Calculated properties

| formula | symmetry | experiment | functional | atomic volume [Å³ per atom] |
|---|---|---|---|---|
| Ti7TcO16 | C2/c | - | r2SCAN meta-GGA | 11.5 |
| Al2Nb3C2 | P63/mmc, hexagonal | - | r2SCAN meta-GGA | 14.6 |
| Pb2Ti4C2O | P-3m1, trigonal | - | r2SCAN meta-GGA | 15.2 |
| Be3ZnTe4 | P3m1, trigonal | - | r2SCAN meta-GGA | 24.1 |
| SnLi4 | R-3m, rhombohedral | - | r2SCAN+rVV10 | 17.8 |
| BaTiO3 | Amm2 | volume 12.87 Å³/atom (diffraction) | r2SCAN meta-GGA | 13.0 |
| InZnAu4Hf2 | P4/mmm, tetragonal | - | r2SCAN meta-GGA | 18.3 |
| Rb2Zn2ZrSeS4 | Cmcm | - | r2SCAN meta-GGA | 25.8 |
| MoTaRbSeS3 | Pmm2, orthorhombic | - | r2SCAN+rVV10 | 23.1 |
| BiSr3I3 | Pm-3m, cubic | - | r2SCAN+rVV10 | 42.5 |
| Bi2O7Se2 | P-1, triclinic | - | HSE06+D3 | 15.2 |
| Ag23InBAs7S32 | Cm | - | HSE06 hybrid DFT | 22.7 |
| FeSiB | C2/m | - | r2SCAN meta-GGA | 10.0 |
| Rb2TeO4 | C2/m, monoclinic | - | HSE06 hybrid DFT | 21.5 |
| SrSc2AsS2 | P-3m1 | - | r2SCAN meta-GGA | 21.4 |
| Mg2YLuO4F2 | R3m, rhombohedral | - | HSE06+D3 | 12.4 |